DFT results

zinc-blende SiGe (space group F-43m), (110) surface, 9.8 Å film, hydrogen-capped
functional: PBE
ionization potential (IP): 4.54 eV

(010)-oriented Zn2BeS2Se surface (space group Imm2), 11.1 Å film
functional: PBE
ionization potential (IP): 5.83 eV

(110)-oriented zinc-blende InP surface, 8.2 Å film
functional: LDA
ionization potential (IP): 5.37 eV
experiment: ionisation energy = 5.85 eV ((110) face, photoemission)

Al2PN, 2D sheet
functional: RPBE
ionization potential (IP): 4.61 eV

(0001)-oriented hexagonal BiNa3 surface (space group P6_3/mmc), 4.8 Å film
functional: WC
ionization potential (IP): 2.75 eV

(110)-oriented KF surface (space group Fm-3m), 20.6 Å film
functional: PBE+D3(BJ)
ionization potential (IP): 5.61 eV
experiment: KF (Fm-3m): ionisation energy = 10.44 eV (photoelectric threshold)

BiSbSeS2, 2D sheet
functional: r2SCAN
remark: doubtful
ionization potential (IP): 6.16 eV

MgSr2H6, (10-10)-oriented film, about 9 Å thick (on the ordered crystal's own axes)
functional: PBE
ionization potential (IP): 2.83 eV

(111)-oriented Mg3P2 surface (space group Pn-3m), 13.9 Å film
functional: r2SCAN
ionization potential (IP): 4.28 eV

(100)-oriented matlockite PbFCl surface, 4.1 Å film
functional: PBEsol
ionization potential (IP): 7.03 eV

WSTe (space group R3m), sheet, 2 layers
functional: PBE+D3(BJ)
remark: doubtful
ionization potential (IP): 3.20 eV

TiO2, (001)-oriented film, about 9 Å thick
functional: LDA
ionization potential (IP): 6.66 eV